PET-OMAD-S+D3(BJ) (machine-learned potential) run on WMoSe4 (Pmma), sheet, 1 layer finished: cleavage energy Ecl = 0.89 J m-2
PW91 run on PdNiGe (P4/nmm, #129) finished: calculated bandgap = 0.00 eV
MACE-MPA-0+D3(BJ) (machine-learned potential) run on ordered Sn0.5Si0.5O2 (P-421m, #113) finished: volume per atom = 10.0 Å³ per atom
PBE0@PBE run on cubic gallium mononitride(110) surface, 9.6 Å thin film finished: calculated Eg (direct) = 3.310 eV [lab value: bulk GaN (zincblende, F-43m): band gap 3.3 eV (0 K)]
PET-OMat-S (machine-learned potential) run on ordered NiGe0.5Si0.5(110) surface (Pmm2, #25), 6.9 Å thin film finished: specific surface energy = 0.79 J m-2
DFT-PBEsol run on zirconium silicon sulfide (Cmme, #67), Si_S^{0}, +1.6% biaxial (110) strain, 24-atom supercell, elemental reference states finished: formation enthalpy = 2.90 eV
PBE+D3(BJ) run on ordered In0.5Ga0.5S0.5Se0.5 (P-6m2, #187), Mg_In, site fraction 1/8 (remark: doubtful) finished: total magnetization of the cell = 0.203 Bohr magnetons, largest atomic spin magnetic moment = 0.020 Bohr magnetons
DFT-PBE run on YPb3(111) surface (Pm-3m, #221), 8.5 Å thin film finished: specific surface energy = 0.37 J m-2
DFT-r2SCAN run on wurtzite boron monophosphide(10-10) surface, 16.6 Å thin film (remark: doubtful: it includes the strain energy of another functional's geometry) finished: specific surface energy = 1.59 J m-2
DFT (LDA) run on ordered MoS1.5Se0.5 (P3m1, #156), S_Mo^{0} (next to 6 S), 24-site supercell finished: calculated HOMO-LUMO gap = 0.000 eV
MS2 run on wurtzite aluminium arsenide (P63mc, #186) finished: calculated largest Eg near the Fermi energy = 2.108 eV, calculated HOMO-LUMO gap = 2.108 eV [lab value: AlAs (cubic, F-43m): band gap 2.16 eV (indirect)]
PET-MAD-S 1.6 (machine-learned potential) run on LiCu3(100) surface (I4/mmm, #139), 3.6 Å thin film finished: specific surface energy = 1.22 J m-2
HSEsol run on marcasite-type iron diselenide(010) surface (Pnnm, #58), 8.7 Å thin film (remark: doubtful) finished: electron affinity (EA) = 4.83 eV
PBEsol0 run on Mg2ZnO3(001) surface (Immm, #71), 9.1 Å thin film finished: electron affinity (EA) = 2.23 eV
DFT-PBEsol run on Ta5NbN6(10-10) surface (P-62m, #189), 4.5 Å thin film finished: density of states N(E) averaged over approximately EF ± 0.2 eV = 0.919 states/eV per atom
DFT-PBEsol run on Sc3CoC4 (Immm), (100) surface, 5.1 Å film finished: density of states N(E) averaged over approximately EF ± 0.2 eV = 0.874 states/eV per atom
DFT (LDA) run on ordered GeS0.5Te0.5(010) surface (Cm, #8), 6.0 Å thin film (remark: doubtful: it includes the strain energy of another functional's geometry) finished: specific surface energy = 0.57 J m-2
DFT-r2SCAN run on GaAl2N2As (I-4m2) finished: density of states N(E) averaged over approximately EF ± 0.2 eV = 0.116 states/eV per atom
DFT-r2SCAN run on lanthanum aluminum oxide (I4/mcm, #140) finished: cell parameter a = 5.349 Å, unit cell dimension c = 7.603 Å
DFT-PBEsol run on ordered Sc0.6Al0.4N(001) surface (Immm, #71), 22.8 Å thin film finished: specific surface energy = 2.78 J m-2
rev-vdW-DF2 run on GeSb2Se4 (R3m, #160), two-dimensional structure, 1-layer finished: cleavage energy Ecl = 0.39 J m-2
r²SCAN+rVV10 run on 2H-MoS2 (P63/mmc), Sc substituting for Mo, under +0.75% of biaxial strain in the (0001) plane, 1 in 8 (remark: doubtful: the moment doesn't fit the electron count, so bands are partly filled on this k-mesh) finished: calculated HOMO-LUMO gap = 0.000 eV
DFT-PBEsol run on ordered Na0.5Li0.5BiO3 (R32, #155) finished: volume per atom = 12.7 Å³ per atom
DFT-PBEsol run on CdHgSSe (R3m), (11-20) surface, 4.2 Å film finished: specific surface energy = 0.23 J m-2
DFT-PBEsol run on ThPt2Si2 (Immm, #71), Fe_Pt, -1.2% equibiaxial strain parallel to (100), Fe doping level 10% finished: density of states N(E) averaged over approximately EF ± 0.4 eV = 0.547 states/eV per atom, near-EF spin polarization = -2.77 %, total magnetization of the cell = 1.777 Bohr magnetons, largest atomic spin magnetic moment = 1.522 Bohr magnetons
DFT-r2SCAN run on B2 iron monoaluminide finished: calculated bandgap = 0.00 eV [lab value: band gap 0 eV (metallic, no gap)]
DFT-PBEsol run on yttrium monoaluminate(11-20) surface (R-3c, #167), 10.5 Å thin film finished: calculated Eg (direct) = 4.128 eV
HSE03 run on InGaCuO4 (R3m, #160) finished: net magnetic moment μ = 0.14 Bohr magnetons per atom
r²SCAN+rVV10 run on aluminium (remark: doubtful) finished: density of states N(E) averaged over approximately EF ± 0.4 eV = 0.351 states/eV per atom
DFT-PBEsol run on ordered Al0.4In0.2Ga0.4Sb (C2, #5) finished: ΔEf = -0.10 eV atom⁻¹
SevenNet-0 (machine-learned potential) run on ordered In0.25Ga0.75As0.5Sb0.5 (Cm, #8) finished: bulk modulus B = 43 GPa
DFT-PBEsol run on SrHfZn4Sb4 (P2/m), In substituting for Zn (7-fold site), 12.5% In finished: density of states N(E) averaged over approximately EF ± 0.4 eV = 0.375 states/eV per atom